Computed values

[PBEsol] SrO3 [#41], under 10 GPa: mean atomic volume = 12.4 Å^3/atom
[HSE06+BSE] 1:2 ordered perovskite Ba3CaTa2O9, shear strain of +4.5% between the [1-100] and [11-20] directions: binding energy of the lowest zero-momentum exciton = 0.616 eV, refractive index at λ = 589 nm from the Bethe–Salpeter equation = 2.185
[PBEsol] CaLaPdZn [#216]: ΔEf = -0.46 eV atom⁻¹
[r2SCAN] Y2S3 [C2/c]: mean atomic volume = 25.9 Å^3/atom; vs experiment: Y2S3 (P21/m): volume 23.57 Å³/atom (293 K, diffraction)